Computed values

PBEsol run on MgHgS2 (R3m), -3% biaxial strain in the (0001) plane finished: cell volume per atom = 23.2 A^3/atom
rev-vdW-DF2 run on FeNbS2Te2 (P-6m2) finished: cell volume per atom = 20.9 A^3/atom
PBEsol run on body-centered cubic Na finished: cell volume per atom = 35.9 A^3/atom; vs experimental value: volume = 39.49 Å³/atom (293 K, diffraction)
rigid-ion Morse (force field) run on TiGe3O8 (Immm) finished: cell volume per atom = 9.7 A^3/atom
PBE run on NiAl (R-3m) finished: cell volume per atom = 13.1 A^3/atom; vs experimental value: NiAl (Pm-3m): volume = 11.96 Å³/atom (diffraction)
r2SCAN run on AgCuI2 (P3m1) finished: cell volume per atom = 31.1 A^3/atom
PBE run on Cs2LiBiCl6 (P4/mmm) finished: cell volume per atom = 33.3 A^3/atom
PET-OMat-S (machine-learned potential) run on TiWRh4 (F-43m) finished: cell volume per atom = 15.2 A^3/atom
PET-OMAD-S (machine-learned potential) run on L12 Au3Ag (Pm-3m) finished: cell volume per atom = 16.8 A^3/atom
PBEsol run on Sr2BiTaO6 (Pmm2), at 2 GPa finished: cell volume per atom = 16.1 A^3/atom
PET-OMAD-S (machine-learned potential) run on PtNi3Si4 (R3), at 3 GPa finished: cell volume per atom = 11.8 A^3/atom
PET-MAD-S 1.6 (machine-learned potential) run on Na2FI (R-3m) finished: cell volume per atom = 21.9 A^3/atom
rigid-ion Morse (force field) run on Si2GeO6 (C2), +1.5% uniaxial strain along [100] finished: cell volume per atom = 13.9 A^3/atom
MACE-MPA-0 (machine-learned potential) run on YGaAl2O6 (R32), R32 order with 100% unlike pairs finished: cell volume per atom = 10.6 A^3/atom
MACE-MPA-0+D3(BJ) (machine-learned potential) run on InAl2As3 (Imm2) finished: cell volume per atom = 24.4 A^3/atom
PBEsol run on Fe2GeS2Se (Pc), -2.4% uniaxial strain along [001] finished: cell volume per atom = 13.9 A^3/atom